SrCu2AsF8 (P-1) | HSE06 | maximum local spin moment: 0.439 Bohr magnetons
Cd2CoC10N4O8H14Cl4 (P-1) | PBEsol | maximum local spin moment: 0.928 Bohr magnetons
NaBaVF6 (P312), +0.5% biaxial strain in the (0001) plane | TASK | maximum local spin moment: 1.970 Bohr magnetons
MnCr2GeS6 (R3), 100% unlike-species pairs, R3 ordering | HSE06 | maximum local spin moment: 4.448 Bohr magnetons
C6H14Cl4CoP2 (P2_1/c) | HSE06+D3 | maximum local spin moment: 2.640 Bohr magnetons
PtCo2Ni2Al5 (R3m) | LDA (remark: doubtful) | maximum local spin moment: 0.001 Bohr magnetons
MnO (Cm), under 2 GPa | BLYP | maximum local spin moment: 4.122 Bohr magnetons; vs expt.: MnO (rhombohedrally distorted rocksalt, antiferromagnetic, Fm-3m) at ambient pressure: ordered moment 4.55 μB (for Mn, 7.7 K, neutron powder diffraction)
RbKNaCuF6 (F-43m) | HSE06 | maximum local spin moment: 1.216 Bohr magnetons